DFT (PBEsol) predicts that Mn3IrN in Pm-3m (remark: doubtful) has a lattice parameter along the a axis of 3.715 angstrom, a volumetric mass density of 12.01 g/cm^3 and an average nearest-neighbor distance of 2.012 angstrom. Experimentally, it has a = 3.913 Å (cubic antiperovskite). CHGNet 0.3.0 (machine-learned potential) predicts that Mo2Co2Ni in I4/mmm (+1.5% biaxial strain in the (110) plane) has a strain energy per atom of 2.094 meV per atom and an average in-plane stress (σ_xx + σ_yy)/2 (tensile > 0) of 1.662 GPa. DFT-LDA gives orthorhombic PdPtMn2 in Pmmm, No. 47 a max. atomic spin moment m_s of 3.343 μB. In experiments on PdPtMn2 (alloy, P4/mmm), the ordered moment is 4.09 μB (for Mn, 296 K, neutron powder diffraction). optB88-vdW gives orthorhombic Ru3VHf2Si3 in Amm2, No. 38 a N(E) within ~0.2 eV of E_F of 0.626 states/eV per atom, a spin polarization near the Fermi level of 10.93 % and a max. atomic spin moment m_s of 0.760 μB.